- hexagonal lanthanum oxysulfide, +1.2% isotropic strain within the (11-20) plane: HSE06@PBE calculated bandgap 4.19 eV
- Pt2S2SeTe in P3m1: WC calculated bandgap 0.00 eV
- Cd3In in Immm, -0.8% strain applied along the [100] axis: PBE+D3(BJ) calculated bandgap 0.00 eV
- Sn3ZnO4 in Pmm2, Pmm2 ordering, 45% unlike pairs: LDA calculated bandgap 0.46 eV
- Li2BaTa2O7 in I4/mmm, uniaxial [110] strain of +1.5%, laterally clamped: SCAN calculated bandgap 2.59 eV
- Ge2As2Te5 in P-3m1: HSE06@PBE (remark: doubtful: the k-points may have missed a band edge, or a crossing of bands) calculated bandgap 0.52 eV
- orthorhombic PVO4 in Cmcm: r2SCAN+D3(BJ)-ATM (remark: not the ground state) calculated bandgap 0.60 eV
- MgF2 (magnesium fluoride) in Imma, initial space group C2/m: HSE06@PBE calculated bandgap 8.57 eV; vs measured: MgF2 (P42/mnm): band gap = 12.4 eV (reflectance)
- NiVN2Br2 in P-6m2: PBEsol calculated bandgap 0.00 eV
- zinc-blende SiGe in F-43m: HSE06 calculated bandgap 1.14 eV; vs measured: Si0.5Ge0.5 (alloy, amorphous): optical gap = 1.45 eV (film, hydrogenated a-Si,Ge:H, about 50 at.% Ge, glow discharge, Tauc plot)
- PtCuAlAs in Pmn21: PBE calculated bandgap 0.00 eV
- NbP (niobium phosphide) in I41md, +3% isotropic strain within the (001) plane: WC calculated bandgap 0.00 eV; vs measured: unstrained NbP (I41md): band gap = 0 eV (a metal, no gap)